{"compound": "CrTi2Te4", "system": "(110) film, about 7 Å thick (on the ordered crystal's own axes), with S for the outermost Te", "method": "HSE06", "remark": "doubtful", "largest spin moment on one atom [μB]": 3.700}
{"compound": "MnPbNa2Br6", "space_group": "R3, no. 146", "method": "LDA", "largest spin moment on one atom [μB]": 4.770}
{"compound": "HgRbCsTe", "space_group": "F-43m, no. 216", "system": "Sb-on-Te substitution (SbTe), site fraction 1/8", "method": "r²SCAN", "remark": "doubtful: differences from other cells or methods may come from unequal k-meshes, smearings or other settings", "largest spin moment on one atom [μB]": 0.706}
{"compound": "Sr3BaO4", "space_group": "Pm-3m, no. 221", "system": "As-on-O substitution (AsO) (next to 6 Sr), site fraction 1/16", "method": "BEEF-vdW", "remark": "doubtful: differences from other cells or methods may come from unequal k-meshes, smearings or other settings", "largest spin moment on one atom [μB]": 0.300}
{"compound": "Rb2VCl3F", "space_group": "Immm", "system": "(100) surface, 8.4 Å film", "method": "r²SCAN", "remark": "not the ground state", "largest spin moment on one atom [μB]": 2.336}
{"compound": "lacunar spinel GaV4Se8(001) surface", "space_group": "F-43m, no. 216", "system": "10.0-Å-thick slab", "method": "r²SCAN", "remark": "doubtful: the cells may differ in a second way, such as a distortion that only some of them made, so their differences needn't come from the stated change", "largest spin moment on one atom [μB]": 1.855}
{"compound": "PbCoIrO6", "space_group": "P312, no. 149", "system": "neutral O-site vacancy (VO), calculated in a cell of 27 atoms", "method": "HISS", "largest spin moment on one atom [μB]": 1.292}
{"compound": "Gd2Ge2O7", "space_group": "C2/m, no. 12", "method": "r2SCAN+SOC", "largest spin moment on one atom [μB]": 6.732, "largest orbital moment on one atom, in size [μB]": 0.004}
{"compound": "PbFe2Sr3O9", "space_group": "P-3m1, no. 164", "method": "HSE06", "largest spin moment on one atom [μB]": 3.700}
{"compound": "Ag3SbF12", "space_group": "P-1, no. 2", "system": "neutral F-site vacancy (VF) (site 2 of 6), calculated in a cell of 32 atoms", "method": "r²SCAN", "largest spin moment on one atom [μB]": 0.636}
{"compound": "MnFrBr3", "space_group": "P6_3/mmc, no. 194", "method": "PBEsol", "remark": "not the ground state", "largest spin moment on one atom [μB]": 4.460}
{"compound": "FeBa3O4", "space_group": "R-3c, no. 167", "method": "PBEsol+U", "largest spin moment on one atom [μB]": 3.570}
{"compound": "Ca3Na6Ge3SeBr17", "space_group": "P1, no. 1", "method": "PBEsol", "largest spin moment on one atom [μB]": 0.209}
{"compound": "FeRbCsH4", "space_group": "I-4m2, no. 119", "method": "LDA", "largest spin moment on one atom [μB]": 1.991}
{"compound": "KMnCl3", "space_group": "P4/mbm", "system": "(100) surface, 3.4 Å film", "method": "PBEsol", "remark": "not the ground state", "largest spin moment on one atom [μB]": 4.393}
{"compound": "Cu6SrBaO8", "space_group": "Immm, no. 71", "method": "r2SCAN+D4", "largest spin moment on one atom [μB]": 0.570}
{"compound": "Ni2GeO4", "space_group": "I41/amd", "method": "mBJ", "largest spin moment on one atom [μB]": 1.779, "experiment": "Ni2GeO4 (spinel, Fd-3m): ordered moment 2.2 μB (for Ni, neutron diffraction)"}
{"compound": "HgMnTe2", "space_group": "R-3m, no. 166", "method": "HSEsol", "largest spin moment on one atom [μB]": 4.004}
{"compound": "Sn4MnTe5", "space_group": "I4, no. 79", "method": "PBEsol", "remark": "not the ground state", "largest spin moment on one atom [μB]": 4.322}
{"compound": "AuMnSe4", "space_group": "P2/m, no. 10", "method": "HSE06", "largest spin moment on one atom [μB]": 3.797}
{"compound": "AuMnO3(100) surface", "space_group": "P2_1/m, no. 11", "system": "17.8-Å-thick slab", "method": "r2SCAN+rVV10", "remark": "not the ground state", "largest spin moment on one atom [μB]": 3.381}
{"compound": "monoclinic Gd2SiO5", "method": "r²SCAN", "largest spin moment on one atom [μB]": 6.871}
{"compound": "FeSO4F", "space_group": "C2/c, no. 15", "method": "r²SCAN", "remark": "not the ground state", "largest spin moment on one atom [μB]": 4.140, "experiment": "ordered moment 4.32 μB (for Fe, at 2 K, by neutron diffraction)"}
{"compound": "perovskite CrInO3", "method": "PBEsol+SOC", "remark": "not the ground state", "largest spin moment on one atom [μB]": 2.783, "largest orbital moment on one atom, in size [μB]": 0.030, "experiment": "ordered moment 2.5 μB (for Cr, at 1.5 K, by neutron diffraction, on a polycrystal)"}